First-principles data

compound	space group	functional	result	experimental value
Sr$_{2}$Co$_{2}$GaC	Immm	r2SCAN	maximum local magnetic moment 1.12 μB; J$_{s}$ 0.00 T; abs(P(E$_{F}$)) 0.0 %; magnetic energy difference ΔE = E$_{other}$ − E$_{FM}$ (lowest-energy other order) -78 meV per magnetic atom	-
monoclinic Ag₂RuSbO₆	C2, monoclinic	r2SCAN	calculated density 6.51 g/cc; cohesive energy E$_{c}$ 4.12 eV per atom	-
B2 TiNi	Pm-3m	PBE	average volume per atom 13.7 Å³/atom	TiNi (P21/m): volume 13.64 Å³/atom (diffraction)
TiBeGe	P4/nmm	r2SCAN	K$_{0}$ 136 GPa	-
tetragonal CsZn₄As₃	P4/mmm, tetragonal	r2SCAN	calculated density 5.52 g/cc; signed distance to the hull of all other phases (positive above) -49 meV/atom; cohesive energy E$_{c}$ 2.30 eV per atom	-
Tl$_{2}$CaO$_{2}$	R$\bar{3}$m	r2SCAN	average volume per atom 19.6 Å³/atom	-
ThMnB4	Cmmm	r2SCAN	net magnetization 0.00 μ_B/atom	-
Na$_{4}$NH$_{2}$(NH$_{2}$)	P1	r2SCAN	net magnetization 0.00 μ_B/atom	-
Eu$_{2}$VO$_{3}$Br	P4/nmm	PBE	calculated density 6.44 g/cc; signed distance to the hull of all other phases (positive above) 69 meV/atom; cohesive energy E$_{c}$ 5.34 eV per atom; total density of states (TDOS) at E$_{F}$ 0.80 per eV per atom	-
AcAu2	P6/mmm	PBE	ΔH$_{f}$ -0.85 eV per atom	-
zinc selenide	-	r2SCAN	net magnetization 0.00 μ_B/atom	-
Tl$_{2}$BrCl	Fm$\bar{3}$m	r2SCAN	calculated density 7.22 g/cc; signed distance to the hull of all other phases (positive above) 9 meV/atom; cohesive energy E$_{c}$ 2.77 eV per atom	-
NaMn$_{2}$O$_{4}$	C2/m	r2SCAN+U	net magnetization 0.00 μ_B/atom	-
ThIrCl	P$\bar{3}$m1	r2SCAN+rVV10	ΔH$_{f}$ -1.54 eV per atom	-
Rb$_{2}$LiAlF$_{6}$	Fm$\bar{3}$m	r2SCAN	ΔH$_{f}$ -3.45 eV per atom	-
Ca$_{13}$Ni$_{2}$Zn$_{4}$	Immm	r2SCAN	average volume per atom 31.9 Å³/atom	-